Calculated properties

VMoPtNi (space group Pmmm)
functional: GGA-PBEsol
B_0: 265 GPa

Cr3Mo2WB6 (space group C2)
functional: MACE-MPA-0 (machine-learned potential)
B_0: 309 GPa

Mn3V2O8 (space group P-1)
functional: GGA-PBEsol
B_0: 63 GPa
lab value: Mn3V2O8 (Cmce): bulk modulus 116 GPa (high-pressure XRD to 12 GPa)

Ag2CdGeS3Se (space group Cm)
functional: PET-OMat-S+D3(BJ) (machine-learned potential)
B_0: 55 GPa